First-principles data

r2SCAN gives monoclinic Sr₇ScRh₈Te₈O₄₈ (C2) (remark: the magnetic order is undecided) a magnetic moment of 0.10 μB per atom.
r2SCAN+rVV10 predicts that rhombohedral RbSbF₆ (R3̄) has an atomic volume of 15.3 Å3/atom.
G0W0 from r2SCAN gives orthorhombic Si₂ON₂ (Cmc2₁) (start: r²SCAN) a minimum direct G0W0 band gap (r2SCAN starting point) of 7.60 eV and a difference between the direct and fundamental band gaps (G0W0 from r2SCAN) of 0.00 eV.
r2SCAN gives tetragonal MgHgSi₂As₄ (I4̄) an elastic shear modulus of 34 GPa and an E of 86 GPa.
r2SCAN+DMFT at 600 K with a fixed double counting predicts that tetragonal ThFe₂Ge₂ (I4/mmm) (double counting: fixed, kelvin: 600) has a smaller of the magnetic-ion shares of the valence and conduction band edge states in DMFT, taken as 0 when no gap exists or a wide band sets it of 0.00 %.
r2SCAN gives monoclinic Hf₂CuP (P2₁/m) a bulk modulus B_0 of 166 GPa.
r2SCAN gives cubic NiRuCuSi (F4̄3m) an elastic shear modulus of 81 GPa and an E of 218 GPa.
r2SCAN gives triclinic Ba₄Sn₁₁IrO₁₆ (P1) an elastic shear modulus of 22 GPa and an E of 56 GPa.
Measurements on Er2Te4O11 (C2/c) find a volume of 14.23 Å³/atom (diffraction). r2SCAN predicts that monoclinic Er₂Te₄O₁₁ (C2/c) has an atomic volume of 14.3 Å3/atom.
r2SCAN predicts that orthorhombic Cs₃Au₂ (Pnma) has a bulk modulus B_0 of 9 GPa.
r2SCAN predicts that the (111) surface of 6H-SrIrO3 (C2/c) has a surface energy of 1.10 J m⁻².
r2SCAN predicts that the monoclinic YSb₃O₉ (203̄) surface (P2₁/m) has a surface energy of 1.43 J m⁻².
r2SCAN predicts that the monoclinic HfNb₆Mo₂ (113̄) surface (C2/m) has a surface energy of 2.32 J m⁻².
r2SCAN+rVV10 gives monoclinic PbGeS₂ (P2₁/m) an atomic volume of 23.8 Å3/atom.
r2SCAN, harmonic gives rock-salt ZrN (Fm-3m) a softest optical mode frequency at the Γ point (r2SCAN, negative for an unstable mode) of 487 cm^-1, a r2SCAN maximum zone-center phonon frequency without the nonanalytic correction of 487 cm^-1, a min. cell-doubling phonon freq. (r2SCAN, imaginary as negative) of 157 cm^-1, a r2SCAN most negative phonon frequency (0 if no imaginary modes) of 0 cm^-1, an ω_max (r2SCAN) of 508 cm^-1 and a r2SCAN phonon frequency averaged over all modes of 328 cm^-1.
HSEsol predicts that monoclinic Y₇Al₂₄CrO₄₈ (C2) has an enthalpy of formation of -3.31 eV atom⁻¹.